DFT results

ScCl3 [P63/mmc] by HSE06+D3 => theoretical direct band gap 4.03 eV, crystal density 2.21 g/cm³, formation energy with respect to competing phases 123 meV atom⁻¹; vs measured: ScCl3 (R-3): density = 2.4 g/cm³ (298 K)
Bi2 Cs4 Na1 [R-3m] by DFT-HSE06 => theoretical direct band gap 0.29 eV
ThGeSiN4 [I-4] by DFT-HSE06 => theoretical direct band gap 4.53 eV
Ag2 Ba1 S4 Ti1 [I-42m] by DFT-HSE06 => theoretical direct band gap 1.43 eV
Sb1 Te1 Th1 [Immm] by r²SCAN+rVV10 => theoretical direct band gap 0.07 eV
α-NaAlO2 [R-3m] by DFT-HSE06 => theoretical direct band gap 6.84 eV, crystal density 3.62 g/cm³, formation energy with respect to competing phases 46 meV atom⁻¹; vs measured: density = 3.61 g/cm³ (α-NaFeO2 type, high-pressure form, synthesised at 110 kbar and 900 C)
Bi1 Cl1 Te1 [Pmmn] by DFT-HSE06 => theoretical direct band gap 1.03 eV; vs measured: Bi1 Cl1 Te1 (polar hexagonal layered, P63mc): band gap = 0.7 eV (optical spectroscopy)
As2 Ba1 [P2_1/c] by DFT-HSE06 => theoretical direct band gap 1.02 eV